formula & symmetry & method & heat of formation [eV per atom] & lab value \\
\hline
Co$_{2}$F$_{5}$ & #2 & r2SCAN+U & -2.2 & - \\
GdPt$_{2}$ & #227 & r²SCAN & -1.1 & formation enthalpy = -299.9 kJ/mol (powder, direct synthesis calorimetry) \\
C12H17ClN3O6 & Fdd2 & r2SCAN+rVV10 & -0.1 & - \\
Na$_{2}$W$_{2}$O$_{7}$ & #64 & r²SCAN & -2.3 & formation enthalpy = -2401 kJ/mol \\
Li3U2ZrS6 & C2/m & r²SCAN & -1.7 & - \\
SrAg2AlSi & Imm2 & r²SCAN & -0.3 & - \\
Zr$_{2}$NiN & #63 & r²SCAN & -1.1 & - \\
Fr3CoF7 & Pbam & r2SCAN+U & -2.5 & - \\
Y$_{5}$In$_{4}$ & #193 & r²SCAN & -0.6 & - \\
Mg$_{7}$SCl$_{12}$ & #148 & r²SCAN & -2.1 & - \\
RhPdAgSn & F-43m & r²SCAN & -0.3 & - \\
Ca$_{2}$Rh$_{3}$In & #166 & r²SCAN & -0.5 & - \\